MACE-MPA-0 (machine-learned potential) gives AlBN2 (R3m) a volume of 8.3 Å³ per atom.
WC gives Ag2PtCl6 (silver chloroplatinate) (Fm-3m) a formation energy of -0.41 eV per atom.
r2SCAN predicts that HfMoSi (P3m1) has a bulk modulus of 151 GPa.
MACE-MPA-0 (machine-learned potential) gives β′-CuZn (-1% (111) biaxial strain) a lowest optical phonon at the zone centre (negative if imaginary) of 186.4 cm⁻¹.
In the lab, Al2GaN3 (alloy, P63mc) shows a band gap of 4.87 eV (film, optical transmittance and reflectance). r2SCAN predicts that Al2GaN3 (I-4m2) has a calculated band gap of 3.79 eV.
Measurements on Au (Fm-3m) at ambient pressure find a resistivity of 2.3 μΩ cm (bonding wire). PBEsol predicts that face-centered cubic gold (at a pressure of 2 GPa) has a phonon-limited resistivity at 300 K of 2.3 μΩ cm.
EAM (force field) predicts that TiMo3 (P4/mmm) has a bulk modulus of 218 GPa.
r2SCAN gives GeSiTiV (Cmm2) (keeping the TiNbSiGe lattice) a mean distance to the nearest neighbour of 2.558 Å and a mean distance from the V site to its 12 nearest neighbours of 2.816 Å.
PET-OMAD-S (machine-learned potential) predicts that CHfMo (P3m1) has a volume of 13.8 Å³ per atom.
PET-OMAD-S (machine-learned potential) predicts that RuIr3 (Pm-3m) has a shear modulus (Hill average) of 263.2 GPa, a Young's modulus (Hill average) of 639.2 GPa, a highest zone-centre vibration of the computed cell of 186.8 cm⁻¹, an energy of mixing from Ir and Ru in the Fm-3m structure of -45.67 meV/atom, a Poisson's ratio (Hill average) of 0.214 and a longitudinal speed of sound in a polycrystal of 5.972 km/s.
As measured, AlSb (F-43m) at ambient pressure has a volume of 28.86 Å³/atom (diffraction). PET-OMAD-S (machine-learned potential) predicts that AlSb (aluminum antimonide) (F-43m) (at a pressure of 0.5 GPa) has a volume of 28.8 Å³ per atom.
In experiments on unstrained LiF (Fm-3m), the band gap is 13.7 eV (single crystal, optical absorption). PBE predicts that rock-salt lithium fluoride (+0.5% (111) biaxial strain) has a calculated band gap of 8.49 eV.